Task: estimate the DFT (r2SCAN) result for filled skutterudite As$_{12}$Os$_{4}$Pr.
Answer: optical absorption per unit volume of a small spherical particle in water between 400 and 700 nm 6.3 μm²/μm³ and optical absorption per unit volume of a small spherical particle in water between 700 and 1350 nm 1.9 μm²/μm³

Q: What does DFT (r2SCAN) give for CaCu5-type YFe5 (space group P6/mmm)?
A: The CIELAB lightness L* is 78, the CIE a* is 1, the CIELAB yellow-blue coordinate b* is 2 and the chroma in the CIE L*a*b* colour space is 2.

Q: What does r2SCAN+U give for AgCl$_{6}$InMn (space group P4$_{2}$nm)?
A: The volume is 24 Å^3/atom.

Task: estimate the DFT (r2SCAN) result for AsSbSc$_{4}$Te$_{2}$ (space group P2/m).
Answer: As quadrupolar coupling magnitude 4.04 MHz and highest pure quadrupole resonance frequency of arsenic 2.08 MHz

When LiMnO2 (I41/amd) is measured, the formation enthalpy is -836.3 kJ/mol.
Task: estimate the r2SCAN+U result for tetragonal LiMnO2 (space group I41/amd).
Answer: ΔH$_{f}$ -2.2 eV atom⁻¹

Q: What does DFT (r2SCAN) give for Ag$_{2}$MgY$_{3}$ (space group P4/mmm)?
A: The reflectivity at 450 nm is 45 %, the reflectivity at 550 nm is 49 %, the reflectivity at 633 nm is 52 % and the reflectivity at 650 nm is 52 %.

Task: estimate the DFT (r2SCAN) result for the Mössbauer hyperfine parameters of 193Ir in Ir$_{3}$MnSi$_{4}$Zr$_{2}$ (space group P-4m2).
Answer: site-averaged isomer shift δ$_{IS}$ (rel. to Ir metal) 0.95 mm/s

Task: estimate the r2SCAN+U result for CsO$_{6}$PuU (space group Imma).
Answer: width of the fully spin-polarized energy window below the VBM 0.62 eV and width of the fully spin-polarized energy window above the CBM 0.56 eV

Q: What does DFT (r2SCAN) give for Nb2Ni9Al (space group P4/mmm)?
A: The optical absorption per unit volume of a small spherical particle in water between 400 and 700 nm is 8.8 μm²/μm³ and the optical absorption per unit volume of a small spherical particle in water between 700 and 1350 nm is 2.3 μm²/μm³.

Task: estimate the r2SCAN+U shifted to the HSE06 gap result for ZnMn2O4 (space group Fddd).
Answer: E$_{onset}$ (direct absorption, α = 1/μm) 3.02 eV, calculated excess of the optical onset over the energy gap 0.09 eV, E$_{onset}$ (direct absorption, α = 10/μm) 3.54 eV, 589 nm absorption coefficient due to k-conserving transitions 0.00 per μm and ideal solar cell efficiency η (thickness L = 0.5 μm, direct absorption) 4.1 %

Q: What does DFT (r2SCAN) give for HfZn$_{6}$Zr (space group P-6m2)?
A: The imaginary part of the interband dielectric function at 0.5 eV is 35, the imaginary part of the interband dielectric function at 0.75 eV is 29, the imaginary part of the interband dielectric function at 1 eV is 38, the imaginary part of the interband dielectric function at 1.25 eV is 31, the imaginary part of the interband dielectric function at 1.5 eV is 25 and the imaginary part of the interband dielectric function at 2 eV is 17.

Task: estimate the r2SCAN+rVV10 result for AsBi$_{2}$Se (space group P2/c).
Answer: mean atoms-in-molecules (AIM) charge on Bi 0.68 e, mean atoms-in-molecules (AIM) charge on As -0.62 e and mean atoms-in-molecules (AIM) charge on Se -0.75 e